Simulation summary

- rhombohedral CsYTe2 in R-3m, rhombohedral: r2SCAN bulk modulus 29 GPa
- tetragonal CuAlTe2 in P-4m2, tetragonal: r2SCAN bulk modulus 57 GPa
- orthorhombic TiAgAu in Pnma, orthorhombic: r2SCAN bulk modulus 139 GPa
- tetragonal NaTi2W4Bi2 in I4/mmm, tetragonal: r2SCAN bulk modulus 92 GPa
- orthorhombic TaWB2 in Pmmn, orthorhombic: r2SCAN bulk modulus 328 GPa [observed: Ta0.5W0.5B (alloy, Cmcm): bulk modulus 337 GPa (radial X-ray diffraction in a diamond-anvil cell)]
- cubic Mn2TiSi in Fm-3m, cubic: r2SCAN bulk modulus 215 GPa
- orthorhombic Li13Zn11N12 in Pmm2, orthorhombic: r2SCAN bulk modulus 123 GPa
- trigonal Ca5Ta4O15 in P321, trigonal: r2SCAN bulk modulus 158 GPa
- tetragonal Mg2Be6Te7Se in P-4m2, tetragonal: r2SCAN+rVV10 bulk modulus 56 GPa
- TaCoZn2 in F-43m: r2SCAN bulk modulus 168 GPa
- TiRuTe in F-43m: r2SCAN+rVV10 bulk modulus 163 GPa
- monoclinic Ru3Ga in C2/m, monoclinic: r2SCAN bulk modulus 269 GPa